First-principles data

GGA-PBE run on rhombohedral double perovskite Ba2BiTaO6, (0001) plane strained biaxially by +2% finished: mean atomic volume = 16.6 Å^3/atom
CHGNet 0.3.0 (machine-learned potential) run on In1 O7 Sc1 Zn4 [P6_3/mmc] finished: mean atomic volume = 12.8 Å^3/atom
GGA-PBE run on N2 W1 Zr1 [P-6m2] finished: mean atomic volume = 13.0 Å^3/atom
GFN1-xTB (tight binding) run on Co1 Ni1 Si4 [R-3m] finished: mean atomic volume = 14.2 Å^3/atom
revTPSS run on B2 nickel monoaluminide [Pm-3m] finished: mean atomic volume = 11.7 Å^3/atom; vs lab value: volume = 11.96 Å³/atom (diffraction)
RPBE+D3 run on B1 In1 P2 [P-4m2] finished: mean atomic volume = 17.9 Å^3/atom
MACE-MPA-0 (machine-learned potential) run on Cs2 I6 Pb1 Sn1 [P4/m], at p = 4 GPa finished: mean atomic volume = 41.7 Å^3/atom
GGA-PBE run on diaspore (HAlO2) [Pnma] finished: mean atomic volume = 7.5 Å^3/atom; vs lab value: volume = 7.37 Å³/atom (diffraction)
PET-MAD-S 1.6 (machine-learned potential) run on Ba2Zr6BCl17 [I4/m], -1.2% biaxial strain in the (110) plane finished: mean atomic volume = 25.7 Å^3/atom; vs lab value: unstrained Ba2Zr6BCl17 (I4/m): volume = 25.01 Å³/atom (diffraction)
GGA-PBEsol run on Cd3 Hg3 Se1 Te5 [Cm], +2% uniaxial deformation along [100] finished: mean atomic volume = 33.7 Å^3/atom
PET-OMat-S (machine-learned potential) run on gallium(III) antimonide [I-4m2] finished: mean atomic volume = 24.2 Å^3/atom
PET-OMat-S (machine-learned potential) run on spinel copper(II) gallate [Fd-3m] finished: mean atomic volume = 10.8 Å^3/atom
GFN1-xTB (tight binding) run on Ti6NbN7 [R-3m], at 6 GPa finished: mean atomic volume = 8.3 Å^3/atom
rigid-ion Morse (force field) run on zirconium(IV) silicate [F-43m] finished: mean atomic volume = 24.4 Å^3/atom; vs lab value: ZrSiO4 (I41/amd): volume = 10.93 Å³/atom (diffraction)
PET-OMat-S (machine-learned potential) run on N4 W3 Zr1 [C2/m] finished: mean atomic volume = 10.9 Å^3/atom
rVV10 run on chromous bromide [P4_2/mnm], at p = 3 GPa finished: mean atomic volume = 24.6 Å^3/atom
GGA-PBEsol run on LiAlHf2O6 [P4/mmm] finished: mean atomic volume = 12.8 Å^3/atom
MACE-MPA-0 (machine-learned potential) run on BST 50/50 [Pm], (100) plane strained biaxially by +1.6% finished: mean atomic volume = 13.0 Å^3/atom
LDA run on Ga1 In3 S1 Se3 [P3m1], at p = 4 GPa finished: mean atomic volume = 24.1 Å^3/atom
GGA-PBEsol run on Al1 In5 Pt3 [P3m1] finished: mean atomic volume = 20.8 Å^3/atom
rigid-ion Morse (force field) run on brookite titanium(IV) oxide, (010) plane strained biaxially by -0.8% finished: mean atomic volume = 10.7 Å^3/atom; vs lab value: unstrained TiO2 (Pbca): volume = 10.72 Å³/atom (diffraction)
r²SCAN+D3(BJ) run on B1 sodium bromide, (111) plane strained biaxially by -1.5% finished: mean atomic volume = 25.2 Å^3/atom; vs lab value: unstrained NaBr (Fm-3m): volume = 26.65 Å³/atom (305 K, diffraction)
r²SCAN+D3(BJ) run on As3 In4 Sb1 [P-43m] finished: mean atomic volume = 29.7 Å^3/atom
PBE+D4 run on wurtzite gallium monophosphide, (0001) plane strained biaxially by -1% finished: mean atomic volume = 19.7 Å^3/atom; vs lab value: unstrained GaP (F-43m): volume = 20.24 Å³/atom (diffraction)